Calculated properties

With r2SCAN meta-GGA, we obtain for β-PbO (Pbcm) (remark: doubtful: it includes the strain energy of another functional's geometry) a formation energy of -1.33 eV per atom. As measured, it has a formation enthalpy of -217.3 kJ/mol (at 298 K).

With r2SCAN meta-GGA, we obtain for tetragonal In3SbSe2 (I4/mmm) a mean atomic volume of 26.2 Å3/atom.

Calculations on Bi2OS2 (C2/m) with rVV10 yield a calculated band gap of 1.20 eV. Experimentally, Bi2OS2 (tetragonal layered, CeOBiS2 type, P4/nmm) has a band gap of 0.99 eV (powder, diffuse reflectance).

With GGA-PBEsol, we obtain for tetragonal Sr2Mg2SiGe (P4mm) a near-Fermi-level density of states (DOS, window half-width ≈ 0.2 eV) of 0.106 states/eV per atom, an isotropic shear modulus μ (Hill approximation) of 32.25 GPa, a Young's modulus (Voigt–Reuss–Hill average) of 77.74 GPa, an elastic stiffness c11 of 92.69 GPa, an elastic stiffness c12 of 15.05 GPa and an elastic stiffness c13 of 27.54 GPa.

With GGA-PBEsol, we obtain for cubic TiMo2V (F-43m) a bulk modulus B of 212 GPa.

Calculations on SnC (R3m) with r2SCAN+rVV10 yield a calculated lowest direct bandgap of 1.047 eV.

Calculations on SrCaAuAl (Amm2) with r2SCAN meta-GGA yield a bulk resistivity at room temperature of 34.2 μΩ cm.

Calculations on monoclinic ZrPt2S4Se2 (Cm) with r2SCAN+rVV10 (remark: doubtful: the cells may differ in a second way, such as a distortion that only some of them made, so their differences needn't come from the stated change) yield a hole effective mass (harmonic mean over directions) of 1.691 m0 and a highest zone-center phonon frequency of the computed cell of 361.4 cm-1.